Calculated properties

CaCu5-type SrCu₅, -2% biaxial strain in the (0001) plane by GGA-PBEsol (remark: without LO-TO splitting) => highest-frequency Γ mode without LO–TO splitting 251 1/cm
wurtzite InN (P63mc) by GFN1-xTB (tight binding) => atomic volume 17.4 Å3/atom [experiment: volume 15.39 Å³/atom (diffraction)]
ordered Al₀.₇₅Ga₀.₂₅As (P-43m), +1.5% biaxial strain in the (111) plane by GFN1-xTB (tight binding) => atomic volume 22.7 Å3/atom
Cd2SSe (P-4m2) by GGA-PBE => lowest q = 0 optical phonon frequency ν_opt (minus sign if imaginary) 46.04 1/cm